In the lab, bulk CuAl2 (CuAl2 type, I4/mcm) shows a band gap of 0 eV (a metal, no gap). At the PBEsol level, CuAl₂ (001) (P2/m) (t_film = 6.6 Å) shows a computed band gap Eg of 0.0 eV. As measured, Sb2Te3 (R-3m) has a volume of 31.24 Å³/atom (diffraction). At the r²SCAN+rVV10 level, Sb₂Te₃ (Pnma) shows an atomic volume of 34 A^3/atom. At the PBEsol level, a substitutional Si impurity at the N site (Si(N)) (site 2 of 7) in Al₂Sc₃Y₂N₇ (R3m) (4.76% Si doping) (remark: doubtful) shows a cell spin magnetic moment of 0.227 Bohr magnetons and a max. atomic spin moment ms of 0.047 Bohr magnetons. At the PBEsol level, Al₁₂AgCuAu₂La₄ (I4mm) shows a density of electronic states g(E) within roughly 0.4 eV on either side of the Fermi level of 0.288 states/eV per atom and a formation energy referenced to the P4mm phases of La₂AuAgAl₆ and La₂AuCuAl₆ of -0.961 meV per atom. At the PBE level, Zr substituting for Sc in ScTaO4 (C2/c) (1 in 4) shows a computed maximum gap around the Fermi energy of 3.672 eV and a computed E_gap (HOMO-LUMO) of 0.000 eV. At the HSE06@PBE level, a 2D sheet of SnPbO₂ (P2₁/m) (1-layer-thick film) shows a computed band gap Eg of 3.4 eV. At the PBEsol level, the (110) surface of Sc4GaN5 (C2/m) (5.9 Å film) shows a computed min. direct gap of 1.090 eV. As measured, Mo (Im-3m) has a bulk modulus of 259 GPa (polycrystal, 97.3% dense, ultrasonic interferometry with X-ray diffraction to 12 GPa). At the PET-OMat-S (machine-learned potential) level, bcc Mo shows a B0 of 246 GPa. According to PBEsol, Cu₂NiCo₂ (001) (Immm) (t_film = 6.2 Å) has a net magnetization of 0.9 μB/atom. According to LDA, a 2D sheet of PtZrSe₄ (P2/m) (4 layers thick) (remark: doubtful: the cells may differ in a second way, such as a distortion that only some of them made, so their differences needn't come from the stated change) has an ionisation energy of 5.3 eV. According to LDA, ScAl5N6 (P31m) has an enthalpy of formation of -1.8 eV per atom. According to PBEsol, a neutral Ni-on-Se antisite (Ni(Se)) in Ni₂KSe₂ (I4/mmm) (25-site supercell) (remark: doubtful: the cell's symmetry or starting geometry may have kept it from a lower structure) has a mean outward displacement of first-shell atoms from the defect site of -0.339 angstrom and a maximum displacement of a host atom from its unrelaxed position of 0.581 angstrom. At the PBE+D3 level, the (001) surface of MgTe (Fm-3m) (9.0 Å film) shows an electron affinity of 4.5 eV. At the PBEsol level, ordered W₀.₈Mo₀.₂N (P-6m2) shows a density of electronic states g(E) within roughly 0.4 eV on either side of the Fermi level of 0.517 states/eV per atom. According to PBE0, a substitutional C impurity at the N site (C(N)) in TiMg₄N₄ (P-43m) (25% C doping) has a computed maximum gap around the Fermi energy of 1.288 eV, a computed E_gap (HOMO-LUMO) of 0.000 eV, a cell spin magnetic moment of 1 Bohr magnetons and a max. atomic spin moment ms of 0.548 Bohr magnetons. According to PBEsol, MnFe₂ (001) (I4/mmm) (t_film = 5.3 Å) (remark: doubtful) has a surface formation energy of 3.2 J m⁻².